La2SnSe4 (I-42d), element: Sn
functional: PBEsol, harmonic
lowest optical phonon at Γ (negative if imaginary) by PBEsol: 22 cm⁻¹
highest phonon at Γ without the LO shift by PBEsol: 169 cm⁻¹
lowest phonon among the waves that double the cell (negative if imaginary) by PBEsol: 28 cm⁻¹
most imaginary phonon (negative, or 0 if there is none) by PBEsol: 0 cm⁻¹
top of the phonon spectrum by PBEsol: 195 cm⁻¹
mean phonon frequency by PBEsol: 107 cm⁻¹

CsCl-type CsBr (Pm-3m, #221)
functional: r²SCAN0
theoretical band gap: 6.77 eV
experimental value: band gap 7.3 eV

CrZrF6 (P-1, #2)
functional: r²SCAN+rVV10
density: 3.81 g/cm³
energy above competing phases: 79 meV/atom
cohesive energy: 5.40 eV/atom

RbCaAs (P63/mmc)
functional: DFT-r2SCAN
formation energy: -0.83 eV per atom

Na7NbSiSe8 (P1)
functional: G₀W₀@r²SCAN, before the exciton
theoretical band gap by G0W0, before the exciton: 3.29 eV

norbergite-type Al3BO6
functional: r²SCAN+rVV10
formation energy: -3.19 eV per atom

Na2Ba2ZrO5 (P4/mmm, #123)
functional: DFT-r2SCAN
net magnetic moment: 0.00 μB per atom

CsAu2Sb (Fd-3m, #227)
functional: DFT-HSE06
theoretical band gap: 1.62 eV

(C4H8O2)(Br2) (C2/m, #12)
functional: r²SCAN+rVV10
theoretical least direct gap: 2.45 eV

MgAl2S4 (I-4)
functional: DFT-HSE06
theoretical least direct gap: 4.47 eV
experimental value: MgAl2S4 (Pnma): band gap 4.14 eV (single crystal, 300 K, optical energy gap)

spinel LiCrGeO4 (Imma, #74)
functional: DFT-r2SCAN
density: 4.70 g/cm³
energy above competing phases: -30 meV/atom
cohesive energy: 5.10 eV/atom
experimental value: LiCrGeO4 (spinel, Fd-3m): density 4.72 g/cm³ (X-ray density)

SrAu2SnSe4 (I222)
functional: HSEsol
formation energy: -0.74 eV per atom

CoBC4N4 (C2/c, #15)
functional: DFT-r2SCAN
static dielectric constant: 18.4

BaCo3V2O8(OH)2 (R-3m)
functional: r²SCAN+U
theoretical least direct gap: 2.69 eV

K2LiVF6 (Fm-3m)
functional: r²SCAN+U
remark: the magnetic order is undecided
largest atomic moment: 1.54 μB
magnetisation: 0.18 T
lead of parallel spins over the best other order: 0.0 meV per magnetic atom

BaFeH8 (I-4m2, #119)
functional: DFT-HSE06
formation energy: -0.17 eV per atom

ZrBeB (P-6m2, #187), spin-paired calculation
functional: DFT-r2SCAN
density: 5.23 g/cm³
cohesive energy: 5.83 eV/atom
states at Fermi level: 0.41 per eV per atom

NaMnVO4 (Cmcm, #63)
functional: DFT-PBE
largest atomic moment: 3.89 μB
magnetisation: 0.00 T
lead of parallel spins over the best other order: -28 meV per magnetic atom

Ni2Mn5O12 (P-1)
functional: DFT-PBE
theoretical least direct gap: 0.79 eV

CuSbF7 (Imma, #74)
functional: DFT-r2SCAN
theoretical least direct gap: 1.54 eV

LiMgPS4 (I-4, #82)
functional: r²SCAN+rVV10
volume: 22.4 Å³ per atom

ZrCl2 (Pnma, #62)
functional: HSEsol
theoretical least direct gap: 1.04 eV
density: 3.74 g/cm³
energy above competing phases: 60 meV/atom

FeGaS3 (Cm, #8), element: Fe
functional: PBEsol+U+V
mean U by linear response: 5.82 eV
mean V to the ligands by linear response: 0.65 eV
d share of the valence-band top by PBEsol+U+V: 4 %

Lu2CdS4 thiospinel
functional: DFT-HSE06
theoretical least direct gap: 2.14 eV
experimental value: band gap 2.5 eV (powder, 300 K, optical)

C14 CeOs2 (P6_3/mmc, #194)
functional: DFT-PBE
volume: 18.5 Å³ per atom

Nd2PtIn (Fm-3m, #225)
functional: DFT-r2SCAN
formation energy: -0.74 eV per atom

CsPaF6 (R-3, #148)
functional: DFT-HSE06
theoretical least direct gap: 6.75 eV

Mn2ScOsO6 (R3, #146)
functional: r²SCAN+U
formation energy: -2.23 eV per atom

Zr2N2S (P-3m1, #164)
functional: DFT-HSE06
theoretical least direct gap: 2.62 eV

sulvanite-type Cu3VTe4
functional: DFT-HSE06
theoretical least direct gap: 1.35 eV

RbV2O5 (Cc)
functional: r²SCAN+U
formation energy: -2.42 eV per atom

RbVWBr6 (P-6m2, #187)
functional: r²SCAN+U+rVV10
largest atomic moment: 2.51 μB
magnetisation: 0.00 T
lead of parallel spins over the best other order: -138 meV per magnetic atom